First-principles data

Calculations on PbGeO₃ (No. 8) with r2SCAN meta-GGA (remark: doubtful: it includes the strain energy of another functional's geometry) yield a formation energy of -1.4 eV per atom.

Calculations on GaAl₃O₆ (gallium aluminum oxide) (No. 146) (+4.5% uniaxial strain along [0001]) with DFT (PBEsol) yield an energy relative to the unstrained cell of 20.37 meV/atom and a uniaxial stress, positive in tension of 16.79 GPa.

With r2SCAN meta-GGA, we obtain for In₃P₂As (No. 44) a hole mass (harmonic mean over directions) of 0.126 m_e.

Calculations on Zr₃Ti₄N₇ (zirconium titanium nitride) (No. 71) (-3% biaxial strain in the (100) plane, other dimensions held) with r2SCAN meta-GGA yield a density of states within about 0.4 eV of the Fermi level of 0.355 states/eV per atom.

Calculations on ZrRh₃B₂ (zirconium rhodium boride) (No. 191) with DFT (PBE) yield a density of states within about 0.2 eV of the Fermi level of 0.399 states/eV per atom.

Calculations on the Li-Cd-Pb compound Li₂CdPb (No. 216) with DFT (PBEsol) yield a formation energy of -0.3 eV per atom.

With WC+SOC, we obtain for an ultrathin sheet of HfSSe an electron affinity of 5.2 eV.

With PET-OMat-S (machine-learned potential), we obtain for wurtzite AlN (P63mc) a volume of 11 Å³ per atom. Experiment gives it a volume of 10.43 Å³/atom (diffraction).